First-principles data

Compound	Symmetry	Method	Atomic volume [Å³/atom]	observed
hexagonal Rh3Ni2La	P6/mmm	r²SCAN	16.0	-
orthorhombic Ti2ScN2	Immm	r²SCAN	12.3	-
rhombohedral Sb10Te3	R-3m	r2SCAN+D4	31.6	volume 30.84 Å³/atom (293 K, diffraction)
orthorhombic VCaO3	Pnma	r²SCAN	10.7	-
rhombohedral CdSbO3	R3	r²SCAN	13.5	-
orthorhombic RuNiNp	Imma	r²SCAN	16.1	-
orthorhombic MgB2C2	Pnnm	HSE	9.2	-
InNaSi2O6 clinopyroxene	-	r²SCAN	11.7	volume 11.59 Å³/atom (diffraction)
hexagonal SnCdCa	P-62m	rev-vdW-DF2	26.2	-
cubic Co4ZrHo	F-43m	r²SCAN	14.4	-
tetragonal TaGaSr2O6	I4/m	r2SCANh	12.2	volume 12.27 Å³/atom (298 K, diffraction)
rhombohedral Ga3Ni4Ge	R3	r²SCAN	12.3	-
monoclinic LiVHAs2O8	Pc	r2SCAN+U	11.3	-
orthorhombic Ta3O7F	Cmmm	r2SCANh	14.1	-
PdAsS	P213	r²SCAN	17.9	volume 17.56 Å³/atom (diffraction)
tetragonal AlSc2Si2	P4/mbm	r2SCAN+rVV10	17.2	-
tetragonal Al2MnSi	P42/mnm	r²SCAN	15.1	-
orthorhombic BiMg2O6P	Pnma	r²SCAN	12.3	volume 12.25 Å³/atom (diffraction)
Fe3C-type Pd3Si	-	r²SCAN	14.5	-
tetragonal MnZnTe2	P-4m2	r2SCAN+rVV10	29.4	-
monoclinic W4Ca7O19	C2/m	HSE	12.2	-
CoAsS	Pmn21	r²SCAN	14.7	CoAsS (Pca21): volume 14.49 Å³/atom (diffraction)
low-temperature Li3AsO4	-	HSE	10.4	-
rhombohedral AlFeO3	R-3	r²SCAN	9.4	AlFeO3 (Pna21): volume 9.82 Å³/atom (30 K, diffraction)